When NaPbCoH6 in F-43m, cubic is calculated with optB88-vdW (remark: doubtful), the hole effective mass m_h* harmonically averaged over directions is 2.116 m_e.

We ran HSEsol on SrCa3Cu4 in P3m1, trigonal (-2% [1-100] uniaxial strain) and found that its DOS within ~0.2 eV of E_F is 0.447 states/eV per atom.

When V7Cr6 in R-3m, rhombohedral ((0001) in-plane biaxial strain of +4.5%) is calculated with OFR2 (remark: doubtful: the average over energy may be far from the value at the Fermi level itself, and can even change the other way), the DOS within ~0.4 eV of E_F is 1.024 states/eV per atom.

We ran PBEsol on FeCo4Cu3 in Pmmm, orthorhombic (under biaxial strain of +3% in the (100) plane, other dimensions fixed) and found that its magnetic moment per atom is 1.18 μB/atom.

We ran PET-MAD-S 1.6 (machine-learned potential) on Cs3Na2Cl3IBr in I-4m2, tetragonal (remark: without LO-TO splitting) and found that its top zone-centre optical mode is 265 1/cm.

When Rb2LiBiF6 in Fm-3m, cubic is calculated with MGGAC, the calculated bandgap energy is 5.66 eV.

We ran MS2 on Cd6S2SeTe3 in Cm, monoclinic (under biaxial strain of +2% in the (001) plane, other dimensions fixed) and found that its electron effective mass is 0.09 m_e.

When Ga5AlN4P2 in R3, rhombohedral is calculated with HSE06, the calculated bandgap energy is 1.39 eV.

We ran SevenNet-l3i5 (machine-learned potential) on Mn2IrCo2PtAl2 in Imma, orthorhombic and found that its G_H is 46.52 GPa, its Young's modulus E in the Hill approximation is 129.2 GPa, its Poisson's ratio (Hill) is 0.389, its longitudinal wave velocity of the polycrystalline aggregate is 4.951 km/s, its S-wave velocity of the polycrystalline material is 2.113 km/s and its Debye characteristic temperature from elastic data is 299.9 K.

When antifluorite Rb2O is calculated with HSE06, the bulk modulus B is 27 GPa.

When MoMnIrGe in F-43m, cubic (-1% [001] uniaxial strain) is calculated with SevenNet-l3i5 (machine-learned potential), the volume is 14.1 Å3/atom.

As measured, C7BrF4N (Pna21) at ambient pressure has a volume of 14.34 Å³/atom (180 K, diffraction). We ran r2SCAN+D3(BJ) on C7BrF4N in Pna2_1, orthorhombic (under 2 GPa pressure) and found that its volume is 12.4 Å3/atom.

As measured, Nb3Sb (Pm-3n) has a volume of 18.24 Å³/atom (diffraction). We ran PBEsol on A15 Nb3Sb and found that its volume is 17.9 Å3/atom.

We ran rev-vdW-DF2 on WMoSSe2Te in P3m1, trigonal ((0001) in-plane biaxial strain of +1%) and found that its elastic strain energy is 2.637 meV per atom and its mean in-plane stress σ_∥ (positive = tensile) is 2.089 GPa.

When CeGa in R-3m, rhombohedral is calculated with LDA, the DOS within ~0.2 eV of E_F is 1.372 states/eV per atom and the Fermi velocity averaged over the Fermi surface is 3.381 10⁵ m/s.

We ran Stillinger-Weber (force field) on Cd4ZnSeTe4 in R3m and found that its volume is 31.5 Å3/atom.

Experimentally, TiSe2 (P-3c1) has a band gap of 0.09 eV (film, 3 layers, 10 K, ARPES). We ran HSE06 on TiSe2 in C2/m, monoclinic and found that its calculated minimum direct energy gap is 0.894 eV.

As measured, NpNi2 (Fd-3m) has a volume of 14.90 Å³/atom (diffraction). We ran PET-OMat-S (machine-learned potential) on NpNi2 in R-3m, rhombohedral (remark: doubtful: it relaxed to a cell whose proportions differ from the given one's by over 8%) and found that its volume is 14.4 Å3/atom.

We ran r²SCAN on SnGe2STe2 in Imm2, orthorhombic and found that its volume is 27.4 Å3/atom.

When D1a MoNi4 is calculated with SevenNet-0 (machine-learned potential), the bulk modulus B is 216 GPa.

We ran r²SCAN on Ca2TaTiO6 in R3, rhombohedral and found that its calculated bandgap energy is 0.00 eV.

We ran PBEsol on Ca2Ge3O8 in C2/m, monoclinic (remark: doubtful) and found that its hole effective mass m_h* harmonically averaged over directions is 2.415 m_e.

When Cd3Hg2STe4 in R3m is calculated with HISS, the calculated bandgap energy is 0.95 eV.

When NbMo in Cmmm, orthorhombic is calculated with PBEsol+SOC (remark: doubtful: it includes the strain energy of another functional's geometry), the E_form is -0.08 eV per atom.